Within r²SCAN, I1 Mg1 Rb1 Te1 (P3m1, No. 156) (remark: without LO-TO splitting) is found to have an ω_max(Γ) of 270 cm^-1.
Within GGA-PBEsol, As3 B1 N4 (P-43m, No. 215) is found to have a D(E) averaged from about 0.2 eV below to about 0.2 eV above E_F of 0.542 states/eV per atom.
Within r²SCAN, As3 Ga1 P2 Sb4 (Imm2, No. 44) is found to have a formation energy of 0.22 eV per atom.
Ag1 As1 Na2 S4 (I-4, No. 82) was studied in GGA-PBEsol, where its reciprocal of the direction-averaged inverse hole effective mass equals 2.343 m₀, its arithmetic mean of the Voigt and Reuss shear moduli equals 10.23 GPa, its E_Hill equals 27.64 GPa, its elastic stiffness c11 equals 57.54 GPa and its elastic stiffness c12 equals 29.19 GPa.
Ca1 O2 (Cmcm, No. 63) (+3% biaxial strain in the (001) plane, other dimensions held) was studied in PET-OMat-S (machine-learned potential), where its elastic strain energy equals 11.11 meV/atom and its avg. in-plane stress (+ = tension) equals 3.684 GPa.
RbPN2 (Fd-3m) was studied in HSE (remark: without LO-TO splitting), where its ω_max(Γ) equals 1302 cm^-1.
LiSrIrH6 (F-43m) was studied in GGA-PBEsol, where its computed E_g^dir equals 3.282 eV.
CaFe2Al3 (P4/mmm) (on the lattice of CaRu2Al3) was studied in r²SCAN (remark: without LO-TO splitting), where its ω_max(Γ) equals 340 cm^-1.
Within GGA-PBEsol, Al2CO (I-42d) (+2% uniaxial strain along [100]) (remark: doubtful: two programs disagree under PBEsol) is found to have a κ_L along the c axis at 300 K of 43.59 W/(m·K).
Al2 Cs2 P2 S1 (C2/m, No. 12) (+2% biaxial strain in the (001) plane) was studied in HSE (remark: without LO-TO splitting), where its ω_max(Γ) equals 422 cm^-1.
Within HSE, ordered Cs0.25K0.75Cl (Cmmm, No. 65) (+4.5% biaxial strain in the (010) plane) is found to have a distance from Cl to its farthest first-shell neighbor of 3.519 Å and a lattice strain perpendicular to the (010) planes of -1.463 %.
ordered FeAl1.5Ga0.5 (C2, No. 5) (-0.5% biaxial strain in the (001) plane) was studied in CHGNet 0.3.0 (machine-learned potential), where its cell volume per atom equals 13.0 A^3/atom.
Within r²SCAN, CsRbLiInH6 (P3m1) (-1.6% biaxial strain in the (0001) plane) is found to have a lattice strain perpendicular to the (0001) planes of 0.080 %.
Within MACE-MPA-0 (machine-learned potential), Cd1 S1 Se2 Te1 Zn3 (Amm2, No. 38) is found to have a polycrystalline transverse sound velocity of 1.913 km/s and a θ_D from elastic constants of 215.8 K.
Within DFT-LDA, Ag4Cd2InGa (Cmmm) is found to have a D(E) averaged from about 0.2 eV below to about 0.2 eV above E_F of 0.277 states/eV per atom.
Within GGA-PBEsol, Al2 As3 In4 P3 (P3m1, No. 156) (at 4 GPa) (remark: without LO-TO splitting) is found to have an ω_max(Γ) of 461 cm^-1.
Al3 In2 P4 Sb1 (Cm, No. 8) was studied in MACE-MPA-0 (machine-learned potential), where its cell volume per atom equals 24.3 A^3/atom.
Within r²SCAN, Ga2 In1 Mg9 (P4/mmm, No. 123) is found to have a computed band gap of 0.00 eV.
Cd1 Mg5 O6 (P-6m2, No. 187) was studied in DFT-LDA, where its formation energy equals -2.78 eV per atom.
Measurements on unstrained CdTe (F-43m) find a volume of 34.01 Å³/atom (diffraction). cinnabar CdTe (P3121) (-1.2% biaxial strain in the (10-10) plane) was studied in PET-MAD-S 1.6 (machine-learned potential), where its cell volume per atom equals 31.0 A^3/atom.
Within GGA-PBEsol, Bi2 Cu1 Ga3 Se2 (P-4m2, No. 115) is found to have a D(E) averaged from about 0.2 eV below to about 0.2 eV above E_F of 0.187 states/eV per atom, an arithmetic mean of the Voigt and Reuss shear moduli of 19.98 GPa, an E_Hill of 53.17 GPa, an elastic stiffness c11 of 81.84 GPa, an elastic stiffness c12 of 35.61 GPa and an elastic stiffness c13 of 43.03 GPa.
Within r²SCAN, NbRuCo2 (P4/mmm) (+3% shear strain between [001] and [110]) is found to have a nearest-neighbor distance averaged over all atoms of 2.590 Å, a shortest Ru–neighbor distance in the first coordination shell of 2.590 Å and a distance from Ru to its farthest first-shell neighbor of 2.646 Å.
Within vdW-DF3-opt2, Ir1 Li1 Te2 (P63/mmc, No. 194) (remark: doubtful: the gap is so narrow that the bands may be inverted) is found to have a reciprocal of the direction-averaged inverse hole effective mass of 0.479 m₀.
Within GGA-PBEsol, Cu1 Hf1 Ni1 (I4mm, No. 107) is found to have a minimum optical phonon frequency ω_min at the Γ point (imaginary modes negative) of 169.3 cm^-1.